[HISS] TiSr2GeO6 (Fm-3m, cubic) (remark: without LO-TO splitting): top optical phonon = 878 cm-1
[PET-OMat-S (machine-learned potential)] Ru2Mg2P (P4/mbm, tetragonal) (remark: without LO-TO splitting): top optical phonon = 414 cm-1
[rVV10] Se (selenium) (C2/m, monoclinic), 2 GPa (remark: without LO-TO splitting): top optical phonon = 340 cm-1; vs observed: Se (trigonal, P3121) at ambient pressure: highest zone-centre phonon 237 cm⁻¹ (A1 Raman)
[r2SCAN meta-GGA] Pb3Mo2Sb (Fmm2, orthorhombic) (remark: without LO-TO splitting): top optical phonon = 194 cm-1
[r2SCAN meta-GGA] Zr2BiKO6 (P4mm, tetragonal) (remark: without LO-TO splitting): top optical phonon = 771 cm-1
[DFT (PBEsol)] BiLuRa2O6 (Fm-3m, cubic) (remark: without LO-TO splitting): top optical phonon = 663 cm-1
[DFT (PBEsol)] SnScCu (P6_3mc, hexagonal), constrained to the CuTiSn lattice (remark: without LO-TO splitting): top optical phonon = 321 cm-1
[DFT (PBEsol)] Ta2Zr2SiGe (Imma, orthorhombic) (remark: without LO-TO splitting): top optical phonon = 349 cm-1
[DFT (PBEsol)] Fe8Co (I4/mmm, tetragonal) (remark: without LO-TO splitting): top optical phonon = 314 cm-1
[PET-OMat-S (machine-learned potential)] PbAl4Ni (P4/mmm, tetragonal) (remark: without LO-TO splitting): top optical phonon = 314 cm-1
[r2SCAN meta-GGA] Heusler AlPd2Zr (remark: without LO-TO splitting): top optical phonon = 242 cm-1
[HSE06 hybrid DFT] L21 AlCu2Ti (remark: without LO-TO splitting): top optical phonon = 291 cm-1
[PET-OMat-S (machine-learned potential)] TiPTe (Immm, orthorhombic), constrained to the TiPSe lattice (remark: without LO-TO splitting): top optical phonon = 442 cm-1
[r2SCAN meta-GGA] CaTe (calcium telluride) (P6_3/mmc, hexagonal) (remark: without LO-TO splitting): top optical phonon = 251 cm-1
[rVV10] SO2 (sulphur dioxide) (Pmc2_1, orthorhombic) (remark: without LO-TO splitting): top optical phonon = 1168 cm-1; vs observed: SO2 (Aea2): highest zone-centre phonon 1322 cm⁻¹ (infrared absorption)
[DFT (PBEsol)] Pb4Mg3S7 (R-3m, rhombohedral), +1.5% [0001] uniaxial strain (remark: without LO-TO splitting): top optical phonon = 325 cm-1
[PET-MAD-S 1.6 (machine-learned potential)] AgBSe2 (Cc), at 8 GPa (remark: doubtful; without LO-TO splitting): top optical phonon = 685 cm-1
[DFT-LDA] OsNbLiSi (F-43m, cubic) (remark: without LO-TO splitting): top optical phonon = 457 cm-1
[rVV10] ordered GaTe0.75Se0.25 (P3m1, trigonal) (remark: without LO-TO splitting): top optical phonon = 270 cm-1
[DFT (PBEsol)] Fe2GdSi2 (I4/mmm, tetragonal), constrained to the LaFe2Si2 lattice (remark: without LO-TO splitting): top optical phonon = 399 cm-1
[PBEsol+U] MgBaOS (P6_3mc, hexagonal), constrained to the BaCdOS lattice (remark: without LO-TO splitting): top optical phonon = 611 cm-1
[PET-OMat-S (machine-learned potential)] Pd4Se (P-42_1c, tetragonal), under biaxial strain of -1% in the (001) plane (remark: without LO-TO splitting): top optical phonon = 218 cm-1
[DFT (PBEsol)] Pd2Co3La (Cmmm, orthorhombic) (remark: without LO-TO splitting): top optical phonon = 303 cm-1
[HSEsol] Pb3Co2Mn (Cmmm, orthorhombic) (remark: without LO-TO splitting): top optical phonon = 228 cm-1